Simulation summary

When unstrained Ba2CoMoO6 (Fm-3m) is measured, the ordered moment is 2 μB (for Co, 4 K, neutron diffraction). double perovskite Ba₂CoMoO₆ (biaxially strained by +2% in the (001) plane) was studied in LDA, where its N(E) within ~0.2 eV of E_F equals 0.436 states/eV per atom, its spin polarization near the Fermi level equals -97.63 % and its maximum local spin moment equals 2.544 μB. BaPbNb₂O₆ [P4mm, #99] (biaxially strained by +1% in the (001) plane) was studied in CHGNet 0.3.0 (machine-learned potential), where its volume per atom equals 14.4 Å³ per atom. Within PBEsol, BaCa₄Si₃ [P4/mmm, #123] is found to have a N(E) within ~0.2 eV of E_F of 0.632 states/eV per atom. In experiments on unstrained SrTiO3 (cubic perovskite, Pm-3m), the band gap is 3.2 eV. cubic strontium titanium trioxide ([111] axis strained uniaxially by +0.5%) was studied in GW (G0W0@PBE), where its calculated band-gap energy equals 3.38 eV. HfWO5 [Pmn21] (+1% biaxial strain in the (100) plane) was studied in r2SCAN (remark: doubtful), where its hole effective mass m_h* harmonically averaged over directions equals 1.801 m0. γ-CuTi-type TiAg (+1.6% biaxial strain parallel to (110), zero out-of-plane strain) was studied in PBE, where its calculated band-gap energy equals 0.00 eV. Within PBEsol, Nb₂AlC MAX phase [P6₃/mmc, #194] (pressure: 3 GPa) is found to have a N(E) within ~0.2 eV of E_F of 0.395 states/eV per atom. Cs₅NaSe₃ [P-62m, #189] was studied in PBE, where its volume per atom equals 48.1 Å³ per atom. CoRu [P4/mmm] was studied in PBEsol, where its ΔE_f equals 0.16 eV per atom. Within HSE06@PBE, Y₂Ga₂AlInN₆ [P1, #1] (uniaxial strain ∥ [001]: +1.5%, transverse dimensions constant) is found to have a calculated band-gap energy of 3.44 eV. MgCdGa₂Al₂O₈ [Imm2, #44] ([100] axis strained uniaxially by -2%) was studied in LDA, where its calculated minimum direct energy gap equals 2.722 eV. In experiments on PbCl2 (Pnma), the electronic permittivity is 4.5 (square of refractive index) and the refractive index is 2.217 (293 K). cotunnite (PbCl2) [Pnma] was studied in PBEsol, where its lowest Γ-point phonon frequency excluding acoustic modes (imaginary reported as negative) equals 23.98 cm-1, its direction-averaged optical dielectric constant equals 5.195 and its directionally averaged long-wavelength refractive index equals 2.279. MgHfSi₂O₇ [C2, #5] (biaxially strained by -2.4% in the (010) plane) was studied in r2SCAN+D3(BJ)-ATM, where its volume per atom equals 11.1 Å³ per atom. 4H-GeC [P63mc] was studied in GFN1-xTB (tight binding) (remark: without LO-TO splitting), where its maximum zone-center phonon frequency (no LO-TO splitting) equals 685 cm-1. AuAg2Sb3 [Fmm2] was studied in MACE-MPA-0 (machine-learned potential) (remark: without LO-TO splitting), where its maximum zone-center phonon frequency (no LO-TO splitting) equals 142 cm-1. Within HSEsol, Lu₄AlNbO₁₀ [Cc, #9] (biaxially strained by -3.6% in the (100) plane) is found to have a calculated band-gap energy of 4.97 eV.